DFT results

[DFT (r2SCAN)] AlNiSi [I4/mmm]: enthalpy of formation = -0.46 eV atom⁻¹
[DFT (PBE)] lithium hexafluorophosphate (LiPF₆) [R-3]: enthalpy of formation = -2.72 eV atom⁻¹ [experiment: formation enthalpy = -2296 kJ/mol (298.15 K)]